Simulation summary

Al1 Ga2 Sb3 (C222) by DFT (r2SCAN) => crystallographic density D_x 5.064 g/cc, average nearest-neighbor distance 2.660 angstrom, a-axis lattice constant 6.149 angstrom, unit-cell edge length b 18.45 angstrom, unit-cell edge length c 6.149 angstrom, Sb-site bond length averaged over the 4 nearest neighbours 2.662 angstrom
Cu1 Hf1 Mg1 Zn1 (Imm2) by AM05 => computed band gap 0.00 eV
Cu1 P1 S3 (P42/mnm), at 6 GPa by r²SCAN+D4 => computed band gap 1.17 eV [experiment: Cu1 P1 S3 (P42/mnm) at ambient pressure: band gap = 2.2 eV (298 K, UV-vis diffuse reflectance)]
MoPt2-type VPt2, +2% (001) biaxial strain, out-of-plane dimension fixed by DFT (r2SCAN) => electronic DOS in a window of about ±0.2 eV centered on the Fermi energy 0.707 states/eV per atom, average electron speed at the Fermi level 4.580 10⁵ m/s, ΔE vs. the undeformed cell 21.72 meV/atom, mean in-plane stress σ_∥ (positive = tensile) 11.36 GPa
cubic perovskite BaFeO3, (111) in-plane biaxial strain of +1.2% by LAK => electronic DOS in a window of about ±0.2 eV centered on the Fermi energy 0.232 states/eV per atom, degree of spin polarisation around E_F 15.44 %, maximum spin magnetic moment on a single atom 3.644 μ_B, ΔE vs. the undeformed cell 3.115 meV/atom, mean in-plane stress σ_∥ (positive = tensile) 3.737 GPa
Cr1 Mn2 Ni1 (P4/mmm), +1.5% uniaxial strain parallel to [100] by DFT-PBEsol (remark: doubtful) => average volume per atom 11.4 Å^3/atom
Hf1 N3 Ti1 V1 (P3m1), (0001) in-plane biaxial strain of +1.6% by DFT-PBEsol => average volume per atom 9.9 Å^3/atom
Ni2Al3 (P63/mmc) by MS2 => average volume per atom 14.4 Å^3/atom
Pt5 W1 (P-62m), +1% uniaxial strain parallel to [1-100] by DFT (r2SCAN) => minimum optical phonon frequency ω_min at the Γ point (imaginary modes negative) 71.61 cm-1
Al1 As2 Ga2 P1 (I-4m2) by PET-OMAD-S (machine-learned potential) => E_form -0.37 eV atom⁻¹
Be1 S5 Zn4 (I-4m2) by PET-OMAD-S (machine-learned potential) => average volume per atom 18.1 Å^3/atom
Li2NiO2 (R-3m) by DFT (r2SCAN) => average volume per atom 10.3 Å^3/atom [experiment: Li2NiO2 (Immm): volume = 9.39 Å³/atom (diffraction)]